Computed values

| Formula | Space group | System | Method | Calculated band gap E_g [eV] | observed |
|---|---|---|---|---|---|
| HfRu₂VO₈ (hafnium ruthenium vanadium oxide) | P4̄m2, no. 115 | - | optB88-vdW | 0.00 | - |
| MgAl₂H₈ (magnesium aluminum hydride) | - | freestanding sheet | r2SCAN meta-GGA | 5.38 | - |
| Gd₂SiWO₈ | I4̄, no. 82 | - | DFT (PBEsol) | 2.79 | - |
| Ba2ZrTiO6 | Pmm2 | +0.75% uniaxial strain along [001] | DFT (PBEsol) | 2.38 | unstrained Ba2ZrTiO6 (alloy, Pm-3m): band gap 3.3 eV (diffuse reflectance) |
| SnBi2Te4 | - | sheet | DFT (PBEsol) | 0.70 | - |
| Au₂BiS₃ (gold bismuth sulfide) | P2₁/c, no. 14 | on the lattice of Cu2BiS3 | DFT (PBEsol) | 0.46 | - |
| Pb₂HfSnO₆ (lead hafnium tin oxide) | I4mm, no. 107 | - | DFT (PBEsol) | 2.31 | - |
| ordered In₀.₅Al₀.₅P | P4̄m2, no. 115 | -1.5% biaxial strain in the (001) plane, other dimensions held | GW (G₀W₀@PBE) | 2.15 | In0.5Al0.5P (alloy, F-43m): smallest direct gap 2.61 eV (film, 6e+17 carriers per cm³, p-type cladding layer in laser structure, photoreflectance) |